Calculated properties

When In$_{2}$PAs (P$\bar{6}$m2) is calculated with SCAN+rVV10, the near-Fermi-level density of states (DOS, window half-width ≈ 0.4 eV) is 0.352 states/eV per atom.
We ran vdW-DF2 on BaMn$_{2}$Ge$_{2}$ (barium manganese germanide) (I4/mmm) (spins alternating (100) planes) and found that its near-Fermi-level density of states (DOS, window half-width ≈ 0.4 eV) is 0.681 states/eV per atom, its maximum atom-resolved spin moment is 3.085 μ_B and its total energy relative to the ferromagnetically initialized calculation is -12.30 meV per Mn atom. When BaMn2Ge2 (I4/mmm) is measured, the ordered moment is 3.6 μB (for Mn, 2 K, neutron diffraction).
When SnPt3S3Se5 (Pm) is calculated with rev-vdW-DF2, the near-Fermi-level density of states (DOS, window half-width ≈ 0.4 eV) is 0.190 states/eV per atom.
We ran GGA-PBEsol on Mg$_{3}$HfTi$_{2}$Ag$_{6}$ intermetallic (Cmmm) (on the lattice of Mg3HfTi2Pd6) and found that its near-Fermi-level density of states (DOS, window half-width ≈ 0.4 eV) is 0.695 states/eV per atom, its DOS spin polarization near E$_{F}$ is 7.62 % and its maximum atom-resolved spin moment is 0.719 μ_B.
When NbRu$_{4}$Al$_{3}$ intermetallic (Cmmm) is calculated with GGA-PBEsol, the near-Fermi-level density of states (DOS, window half-width ≈ 0.4 eV) is 0.501 states/eV per atom and the energy relative to the ordered P4/mmm structure is 8.646 meV atom⁻¹.
When Mo2Si3 (P-4c2) is calculated with GGA-PBEsol, the near-Fermi-level density of states (DOS, window half-width ≈ 0.4 eV) is 0.560 states/eV per atom.
When In3AlP2Bi2 (P1) is calculated with PBEsol+D3(BJ), the near-Fermi-level density of states (DOS, window half-width ≈ 0.4 eV) is 0.108 states/eV per atom.
When ReWS$_{2}$Te$_{2}$ (Cm) (at 2 GPa) is calculated with HISS (remark: doubtful: the result may owe much to the strain of another method's geometry), the near-Fermi-level density of states (DOS, window half-width ≈ 0.4 eV) is 0.110 states/eV per atom.
When La$_{3}$FeAl$_{2}$O$_{9}$ (lanthanum iron aluminum oxide) (Cmmm) (+1.6% uniaxial strain along [010], other dimensions held) is calculated with GGA-PBEsol, the near-Fermi-level density of states (DOS, window half-width ≈ 0.4 eV) is 0.210 states/eV per atom, the DOS spin polarization near E$_{F}$ is -77.35 % and the maximum atom-resolved spin moment is 1.059 μ_B.
When SrCaMg$_{2}$Cu$_{4}$ intermetallic (P4/mmm) is calculated with GGA-PBEsol, the near-Fermi-level density of states (DOS, window half-width ≈ 0.4 eV) is 0.429 states/eV per atom.
We ran r²SCAN on MnFe$_{4}$Pt$_{3}$Pd$_{4}$ intermetallic (Pmmm) (+1.5% shear strain between [100] and [010]) (remark: not the ground state) and found that its near-Fermi-level density of states (DOS, window half-width ≈ 0.4 eV) is 0.650 states/eV per atom, its DOS spin polarization near E$_{F}$ is -49.97 % and its maximum atom-resolved spin moment is 3.958 μ_B.
We ran HSE on Sb$_{3}$Se$_{4}$ (P6$_{3}$/m) and found that its near-Fermi-level density of states (DOS, window half-width ≈ 0.4 eV) is 0.371 states/eV per atom.
We ran r2SCAN+rVV10 on titanium diselenide (TiSe$_{2}$) (Pa$\bar{3}$) and found that its near-Fermi-level density of states (DOS, window half-width ≈ 0.4 eV) is 0.792 states/eV per atom and its total energy relative to the octahedrally coordinated 1T polytype is 312.7 meV atom⁻¹.
We ran GGA-PBEsol on Fe$_{2}$Pt$_{5}$Zn intermetallic (I4/mmm) (spins alternating (001) planes) and found that its near-Fermi-level density of states (DOS, window half-width ≈ 0.4 eV) is 0.762 states/eV per atom, its maximum atom-resolved spin moment is 2.896 μ_B and its E − E$_{FM}$ (reference started ferromagnetic) is -8.16 meV per Fe atom.
We ran r²SCAN on güggenite (Cu$_{2}$MgO$_{3}$) (+1% uniaxial strain along [100]) (remark: doubtful: the average over energy may be far from the value at the Fermi level itself, and can even change the other way) and found that its near-Fermi-level density of states (DOS, window half-width ≈ 0.4 eV) is 0.353 states/eV per atom.
We ran HSE on CsCl-type RhMn (spins 120° spiral) and found that its near-Fermi-level density of states (DOS, window half-width ≈ 0.4 eV) is 0.509 states/eV per atom, its maximum atom-resolved spin moment is 4.121 μ_B and its relative total energy (ferromagnetic start = 0) is -34.44 meV per Mn atom. When RhMn (tetragonal CuAu (L1_0) type, P4/mmm) is measured, the ordered moment is 2.3 μB (for Mn, 77 K, neutron diffraction).
We ran HSE on CaRuCuSi2 (F222) (F222 order) and found that its near-Fermi-level density of states (DOS, window half-width ≈ 0.4 eV) is 0.343 states/eV per atom.
When Bi$_{2}$Sc$_{6}$SbSe$_{3}$ (C2/m) is calculated with DFT-LDA, the near-Fermi-level density of states (DOS, window half-width ≈ 0.4 eV) is 0.519 states/eV per atom.
When ScPtCo2 (P4/mmm) (spins parallel) is calculated with GGA-PBEsol, the near-Fermi-level density of states (DOS, window half-width ≈ 0.4 eV) is 1.185 states/eV per atom, the DOS spin polarization near E$_{F}$ is -65.53 % and the maximum atom-resolved spin moment is 1.347 μ_B.
We ran r2SCAN+D3(BJ) on Zr$_{2}$HfS$_{2}$Te$_{3}$Se (P1) (Cm order with 44% unlike pairs) and found that its near-Fermi-level density of states (DOS, window half-width ≈ 0.4 eV) is 0.183 states/eV per atom.
We ran DFT-LDA on W8SiC3 (R-3m) and found that its near-Fermi-level density of states (DOS, window half-width ≈ 0.4 eV) is 0.601 states/eV per atom.
When Ti$_{3}$Co$_{5}$Al$_{4}$ intermetallic (Pmm2) is calculated with r²SCAN, the near-Fermi-level density of states (DOS, window half-width ≈ 0.4 eV) is 0.565 states/eV per atom, the DOS spin polarization near E$_{F}$ is -1.90 % and the maximum atom-resolved spin moment is 1.162 μ_B.
We ran optPBE-vdW on Ga$_{3}$B$_{5}$N$_{6}$Sb$_{2}$ (Pm) (on the lattice of Al3B5N6Sb2) (remark: doubtful: a control may not isolate what it is meant to, or may not be quite as described) and found that its near-Fermi-level density of states (DOS, window half-width ≈ 0.4 eV) is 0.133 states/eV per atom.
We ran SCAN on LuCu$_{6}$O$_{8}$ (lutetium copper oxide) (Fm$\bar{3}$m) and found that its near-Fermi-level density of states (DOS, window half-width ≈ 0.4 eV) is 0.431 states/eV per atom.